First-principles data

Within optB86b-vdW, Ge2Ir2U (#139) (+2% biaxial strain in the (001) plane) (remark: not the ground state) is found to have a net magnetic moment μ of 0.44 μB/atom.
N2Si (#205) (+2.4% uniaxial strain along [001]) was studied in GGA-PBEsol, where its effective mass of electrons equals 0.63 m_0.
CoCuSrZn (#160) was studied in r²SCAN, where its net magnetic moment μ equals 0.39 μB/atom.
C24H16 (#4) (at 2 GPa) was studied in r²SCAN+D3(BJ), where its cell volume per atom equals 8.1 Å³ per atom. In experiments on C24H16 (P21) at ambient pressure, the volume is 9.31 Å³/atom (293 K, diffraction).
hexagonal B2Nb was studied in GGA-PBEsol, where its density of states within about 0.2 eV of the Fermi energy equals 0.330 states/eV per atom, its average electron speed at the Fermi level equals 8.349 10⁵ m/s, its isotropic shear modulus μ (Hill approximation) equals 217.5 GPa, its E_VRH equals 526.5 GPa, its elastic stiffness constant C11 equals 614.6 GPa and its elastic stiffness constant C12 equals 130.6 GPa. In the lab, B2Nb (P6/mmm) shows a Young's modulus of 630 GPa.
Within MEAM (force field), Co2Fe3MnNi2 (#38) (at 10 GPa) is found to have a cell volume per atom of 11.0 Å³ per atom.
Within r²SCAN, NbSe (#194) (on the lattice of NbS) is found to have an average nearest-neighbour interatomic distance of 2.522 angstrom and an average distance from the Se site to its 6 nearest neighbors of 2.522 angstrom.
Fe3O9Sr2Y (#164) was studied in HSE06, where its net magnetic moment μ equals 0.87 μB/atom.
Na2AlH5 (P4/mmm) (+2.4% biaxial strain in the (110) plane) was studied in EV93, where its photon energy at which the absorption coefficient reaches 10 μm⁻¹ equals 5.294 eV, its reflectance R at λ = 589 nm equals 6.968 %, its optical constant n at 589 nm equals 1.717, its imaginary refractive index (589 nm) equals 0.000, its optical constant n at 193 nm equals 2.529 and its imaginary refractive index (193 nm) equals 0.768.
Within vdW-DF3-opt1, Nb5S2 (#139) is found to have a density of states within about 0.2 eV of the Fermi energy of 0.699 states/eV per atom.
Within GGA-PBEsol, Ca2O6SbY (#225) is found to have an optical constant n at 193 nm of 1.997, an imaginary refractive index (193 nm) of 1.664, a static refractive index n(0) averaged over directions of 2.007 and a birefringence (n_e − n_o) of 0.000.
ordered ZnS0.5Te0.5 (#160) was studied in SG4, where its theoretical E_gap equals 0.22 eV. As measured, ZnS0.5Te0.5 (alloy) has a band gap of 2.36 eV.
Within LDA, FeInRh2 (#123) (spins 120° spiral) is found to have a density of states within about 0.4 eV of the Fermi energy of 0.965 states/eV per atom, a largest local spin magnetic moment μ_spin of 3.192 Bohr magnetons and an energy difference E − E(ferromagnetic start) of -46.36 meV per Fe atom.
Within PET-OMAD-S+D3(BJ) (machine-learned potential), GeInS3 (#162) (remark: without LO-TO splitting) is found to have a top zone-centre optical mode of 402 cm-1.
Al6NAs5 (R3) was studied in MACE-MPA-0 (machine-learned potential), where its formation energy from the elements equals -0.52 eV/atom.
Within HSE06, As2SnZn (#38) is found to have a theoretical E_gap of 0.17 eV. In experiments on As2SnZn (chalcopyrite, I-42d), the band gap is 0.73 eV (300 K).
Within GGA-PBEsol, BaBiHZn (#156) is found to have an isotropic shear modulus μ (Hill approximation) of 29.31 GPa, an E_VRH of 71.20 GPa, an elastic stiffness constant C11 of 99.94 GPa, an elastic stiffness constant C12 of 25.88 GPa and an elastic stiffness constant C13 of 22.37 GPa.
Within MACE-MPA-0 (machine-learned potential), La3Fe2Ge4 (C2/m) (+3.6% shear strain between [100] and [010]) is found to have an elastic strain energy of 4.084 meV atom⁻¹ and a shear stress τ of 1.662 GPa.
ClCr2ISe2 (#25) (+3% biaxial strain in the (001) plane) was studied in r²SCAN, where its net magnetic moment μ equals 1.00 μB/atom.
Within r²SCAN, CCr (#225) (remark: doubtful) is found to have a cell volume per atom of 8.9 Å³ per atom.
AsC2GaV4 (#187) was studied in PET-OMat-S (machine-learned potential), where its bulk elastic modulus equals 173 GPa.
NSc (#136) was studied in r²SCAN, where its effective mass of electrons equals 0.54 m_0.
PtTe6V2 (#12) was studied in r²SCAN, where its density of states within about 0.2 eV of the Fermi energy equals 0.638 states/eV per atom.
Within HSE06+BSE, BaMgF4 (Cmcm) (+3% uniaxial strain along [010], other dimensions held) is found to have a ground-state direct-exciton binding energy of 1.483 eV, an optical gap (lowest bright exciton) of 7.688 eV and a refractive index n at 589 nm with electron-hole interaction of 1.531. When unstrained BaMgF4 (Cmc21) is measured, the refractive index is 1.4674 (single crystal, greatest principal value).
C3Cl3N3 (#15) was studied in SevenNet-0+D3(BJ) (machine-learned potential), where its cell volume per atom equals 17.4 Å³ per atom. When C3Cl3N3 (Pmmn) is measured, the volume is 21.63 Å³/atom (diffraction).
Within GGA-PBEsol, CoCu3Ni4 (#65) is found to have a net magnetic moment μ of 0.46 μB/atom.
Fe3Pd4Si (I4/mmm) was studied in HSE06 (remark: not the ground state), where its theoretical E_gap equals 0.00 eV.
Within PBEsol+DMFT, ClCrS (#59) (+0.5% biaxial strain in the (001) plane) is found to have a theoretical E_gap of 1.21 eV.
Cd5S2Se3SnTe (#8) was studied in GGA-PBEsol, where its cell volume per atom equals 22.6 Å³ per atom.
Within PET-OMAD-S (machine-learned potential), AgCu (#123) (+2% uniaxial strain along [100]) is found to have an elastic strain energy of 0.885 meV atom⁻¹ and a stress along the uniaxial loading direction (positive for tension) of 0.812 GPa.
Within PET-OMat-S (machine-learned potential), MoN2Ti (#194) (+2.25% shear strain between [1-100] and [0001]) is found to have an elastic strain energy of 3.155 meV atom⁻¹ and a shear stress τ of 4.523 GPa.
F6Mo (#229) (at 6 GPa) was studied in RS-DDH, where its theoretical E_gap equals 8.52 eV.